DFT results

orthorhombic perovskite calcium manganate; r2SCAN+U; net spin moment: 0.0 μB/atom
orpiment (diarsenic trisulfide); an optimally tuned hybrid (PBE-based); tuned SR EXX fraction: 23.7 %; spread of the Wannier function used for tuning: 2.30 Å²
V3NiB5 [#63]; GGA-PBEsol; net spin moment: 0.0 μB/atom
Y3N2Cl [#194]; r²SCAN; shear elastic modulus: 68 GPa; modulus of elasticity: 167 GPa
AgP2 [P21/c], temperature: 300; Boltzmann equation in r2SCAN+rVV10; average lattice thermal conductivity at room temperature (r2SCAN+rVV10): 1.35 W/m·K; r2SCAN BTE phonon thermal conductivity κ_ph in the direction of poorest heat conduction at room temperature: 1.07 W/m·K; ratio of κ_L in the most conductive direction to that in the least conductive at room temperature (Boltzmann transport, r²SCAN): 1.65; mean phonon Γ/ω at room temperature (r2SCAN BTE): 2.80 %; ratio of coherence conductivity κ_c to total lattice thermal conductivity κ_L at room temperature (BTE with the r2SCAN functional): 9.00 % [experiment: thermal conductivity = 1.2 W/(m K) (polycrystal, 295 K, less the electrons' part, lattice part of the measured thermal conductivity)]
C54 TiGe2 [Fddd]; r2SCAN, for the best-conducting or the mean polarisation (remark: above a zero of ε1 at 1.09 eV that is too damped to count); lowest plasmon energy ħω_p (highest-conductivity or averaged polarization): 18.23 eV
Ca8Mg2NiPt [#115]; r²SCAN; density ρ: 2.79 g/cm3; E_hull (compound itself excluded from the hull): 22 meV/atom; energy of cohesion: 2.78 eV per atom; total DOS at the Fermi energy: 0.74 per eV per atom
Rb6PdGe4Cl24 [#12]; r2SCAN+rVV10; mean atomic volume: 29 Å3/atom
Sc8O5N [P4/mmm], spin-orbit: if heavy; r²SCAN; ω_log (r2SCAN, with any SOC correction): 28.2 meV; clean-limit London penetration depth (r2SCAN, with any spin-orbit correction): 62 nm; r2SCAN superconducting coherence length in the clean limit, including any spin-orbit correction: 35 nm; superconducting gap variation across the Fermi surface (r2SCAN, SOC-corrected where applicable): 34 %; product λ⟨ω²⟩ of EPC constant and mean square phonon frequency in r2SCAN, with any SOC correction: 782 meV²; B_c(0 K): 117 mT
La2BiFe3O9 [#158]; r2SCAN+U; heat of formation: -2.4 eV per atom
CeTa3Se6 [#182]; r²SCAN; density ρ: 8.05 g/cm3; E_hull (compound itself excluded from the hull): -29 meV/atom; energy of cohesion: 5.54 eV per atom
HfZr3Tl2C2 [#156]; phonons alone in r2SCAN, at 300 K; electron mean free path λ at room temperature (r2SCAN): 15.8 nm
Sr3Ir2O8 [P-6], temperature: 300; Boltzmann equation in PET-OMat, on a structure that the potential relaxed and DFT didn't (remark: without scattering by spins); average phonon thermal conductivity at room temperature from Boltzmann transport with an ML potential: 4.67 W/m·K; lattice contribution to the thermal conductivity at room temperature, maximum over all directions (Boltzmann transport, machine-learnt potential): 9.99 W/m·K; phonon thermal conductivity κ_ph in the direction where it is lowest, from the Boltzmann equation with an ML potential at room temperature: 2.01 W/m·K; anisotropy factor κ_lat(max)/κ_lat(min) at room temperature from the BTE with MLIP force constants: 4.98; average lattice thermal conductivity without isotope scattering at room temperature from the Boltzmann transport equation with a machine-learned interatomic potential: 4.70 W/m·K; aa component of the lattice thermal conductivity tensor at room temperature (phonon Boltzmann equation, ML interatomic potential): 2.01 W/m·K
Ru5Si3 [P4/mmm]; r²SCAN; shear elastic modulus: 145 GPa; modulus of elasticity: 372 GPa
Sr3In(BO3)3 [#148]; r²SCAN; heat of formation: -2.9 eV per atom
La3CdRh4O14 [#5]; r²SCAN (remark: the magnetic order is undecided); maximum local magnetic moment: 0.60 μ_B; magnetization: 0.00 T; abs(P(E_F)): 0.00 %; FM stabilisation energy against the most favourable competing order: -4 meV per magnetic atom
Cu2Nb4O11 [#15]; r2SCAN+U; net spin moment: 0.0 μB/atom
TiTaB2 [Pmc21], (011) surface; r²SCAN; surface energy γ: 3.5 J/m2
Li4H (01-12) [#166]; r²SCAN; surface energy γ: 0.5 J/m2
Sc2RhIr [#225]; r²SCAN; net spin moment: 0.0 μB/atom
CdGaAlSiAs4 [#17]; r2SCANh; net spin moment: 0.0 μB/atom
BeSiP2 [C222]; r²SCAN; density ρ: 2.46 g/cm3; E_hull (compound itself excluded from the hull): -151 meV/atom; energy of cohesion: 4.26 eV per atom
Tb4CuAl12 [#229]; anisotropic Eliashberg theory in r2SCAN; superconducting transition temperature from anisotropic Eliashberg theory with the r2SCAN functional: 0.0 K
Zr2Mo3Al [P63/mmc], spin-orbit: if heavy; r2SCAN with the coupling to phonons; Sommerfeld coefficient γ (r2SCAN, SOC-corrected where applicable): 17.61 mJ/(mol K²)